Computed values

NiPdTe (Pnma, #62); r2SCAN, at 300 K with vibrations; volume at 300 K with vibrations by r2SCAN 16.89 Å³ per atom
NiTe (R-3m, #166); optB86b-vdW; formation energy -0.16 eV/atom; vs observed: NiTe (P63/mmc): formation enthalpy -39 kJ/mol (298 K)
Sc8C3OS4 (R-3m); r2SCAN+rVV10; volume 14.8 Å³/atom
Ti2Ru (I4/mmm, #139), (1 0 5) slab; r2SCAN; surface energy 2.42 J/m2
Ni2TiSi (P63/mmc, #194), (10-13) slab, nonmagnetic calculation; r2SCAN; surface energy 2.40 J/m2
LaYS3 (P21/m, #11); HSE06; calculated least direct gap 1.54 eV; vs observed: band gap 2.0 eV (at an unstated temperature)
WB (I41/amd, #141); r2SCAN; density 11.10 g/cm³; cohesive energy 6.24 eV/atom; states at Fermi level 0.47 per eV per atom; vs observed: WB (tetragonal, I41/amd): density 16 g/cm³ (X-ray density), cohesive energy 7.73 eV per atom (atomization energy from thermochemical data at 298 K)
fcc NbH2, (1 1 1) slab; r2SCAN; work function 4.18 eV
La3TaReO10 (Cm); r2SCAN; volume 14.0 Å³/atom
Tl2ZnTe2 (Ibam); G0W0 from r2SCAN (with r2SCAN's spin-orbit coupling added); calculated least direct gap by G0W0 with spin-orbit coupling 1.52 eV; calculated excess of the least direct gap over the band gap by G0W0 with spin-orbit coupling 0.46 eV
Ba6Pd (Pnma), (101) surface; r2SCAN; surface energy 0.29 J/m2
Y6Fe2In (Immm, #71); r2SCAN; bulk modulus 53 GPa